Ag4BaAs2 (space group P42/mnm) by PET-MAD-S 1.6 (machine-learned potential) (remark: without LO-TO splitting) → highest-frequency Γ mode without LO–TO splitting 157 1/cm
A15 AuNb3, lanthanum replacing niobium (LaNb), dopant: La, 4.17% by r2SCAN meta-GGA → DOS within ~0.4 eV of E_F 1.026 states/eV per atom
AgPt12Mg3 (space group P4/mmm), zinc replacing magnesium (ZnMg) (site 1 of 2), 1 of 6 replaced by HSE06 hybrid DFT → DOS within ~0.4 eV of E_F 0.608 states/eV per atom
HfLi2TeO6 (space group R3) by mBJ → calculated widest DOS gap near the Fermi level E_F 4.873 eV, calculated ε(lowest unoccupied) − ε(highest occupied) 4.873 eV; vs experiment: band gap = 3.98 eV (powder)